Simulation summary

formula; symmetry; theory; remark; calculated band gap [eV]; measured
Zn2PN3; Cmc21; DFT-HSE06; -; 4.2; band gap = 3.7 eV (powder, diffuse reflectance)
BaFeTe3; P2_1/c, #14; DFT-r2SCAN; -; 0.3; -
YSc(BO3)2; C2; DFT-HSE06; -; 5.9; -
Sc2BiTe; P6_3/mmc, #194; DFT-r2SCAN; -; 0.0; -
CaSc2O4; Cmcm; DFT-HSE06; -; 4.5; -
Bi2Se3 (dibismuth triselenide); Pnnm, #58; r²SCAN+rVV10; -; 0.6; Bi2Se3 (phase not stated): band gap = 0.3 eV (approximate value)
Mn2NCl; Pna2_1, #33; r²SCAN+U+rVV10; -; 1.9; -
LaYO3; Cm; DFT-r2SCAN; -; 4.0; -
Ni3Pd13Te2; C2/m, #12; DFT-r2SCAN; -; 0.0; -
Ba3Sm4O9; R-3c; r²SCANh; 4f levels left out; 5.0; -
Hf3Ta2InGaSi; P2_1/m, #11; DFT-HSE06; -; 0.0; -
MgCrO4 (magnesium chromate(VI)); Cmcm, #63; DFT-HSE06; -; 3.8; -
Cs6MgTl6Sn6; R-3, #148; r²SCANh; -; 1.4; -
Al2MoO6; P1, #1; DFT-r2SCAN; -; 3.0; -
C2NF3; Pnma; GW (G₀W₀@r²SCAN); -; 13.3; -
Sr2YAlO5; Pbcm, #57; r²SCAN+rVV10; -; 4.6; -
Na2CuCoSe2; Pmma; DFT-r2SCAN; -; 0.0; -
Cs2LiAlF6; Fm-3m; DFT-HSE06; -; 9.3; -
Y2TiN2; Cmm2, #35; DFT-r2SCAN; -; 0.0; -
VSb2Se7; P-1, #2; r²SCAN+rVV10; -; 0.5; -
Fe2SiO5; I41/amd; DFT-HSE06; -; 2.5; -
Ru3As2; P-1; r²SCAN+rVV10; -; 0.0; -
CaC2-type barium dicarbide; -; DFT-HSE06; -; 2.8; -
Cs4Cu3AuTe14Se2; P1, #1; r²SCAN+rVV10; -; 0.7; -